First-principles data

With DFT (LDA), we obtain for Si6C5Ge (Cm) (uniaxial strain ∥ [001]: -0.8%) a density of states within about 0.4 eV of the Fermi level of 0.081 states/eV per atom. With DFT-PBE, we obtain for sapphire (Al2O3) (remark: without LO-TO splitting) a highest zone-center phonon frequency of 720 cm⁻¹. Experimentally, it has a highest zone-centre phonon of 751 cm⁻¹ (corundum, ceramic, Raman backscattering). Calculations on WSe2 (Pnma) (in the unit cell of WTe2) with r²SCANh yield a calculated band gap of 0.00 eV. When unstrained WSe2 (P63/mmc) is measured, the band gap is 1.35 eV (295 K, optical absorption and photoresponse). Calculations on La2YLuO6 (P2_1/c) (under biaxial strain of +1% in the (001) plane) with MACE-MPA-0 (machine-learned potential) yield a volume of 15.2 Å³ per atom. With DFT-PBEsol, we obtain for Ga2AlP3 (Imm2) (remark: doubtful) a mean electron effective mass of 0.36 electron masses. Calculations on Pd5GaAs (P4/mmm) (uniaxial strain ∥ [110]: +0.5%) with DFT-PBEsol yield a density of states within about 0.2 eV of the Fermi level of 0.126 states/eV per atom, an energy relative to the unstrained cell of 0.221 meV/atom and a uniaxial stress, positive in tension of 1.012 GPa. Calculations on Li2SrGeS4 (I-42m) (under biaxial strain of +1.6% in the (001) plane, other dimensions fixed) with DFT (LDA) yield a mean distance to the nearest neighbour of 2.384 Å, a shortest distance from Sr to its first shell of neighbours of 3.085 Å and a longest distance from Sr to its first shell of neighbours of 3.110 Å. Calculations on NbFeCoSi (F-43m) (-1.5% uniaxial strain along [110]) with CHGNet 0.3.0 (machine-learned potential) yield an energy relative to the unstrained cell of -1.071 meV/atom and a uniaxial stress, positive in tension of 0.238 GPa.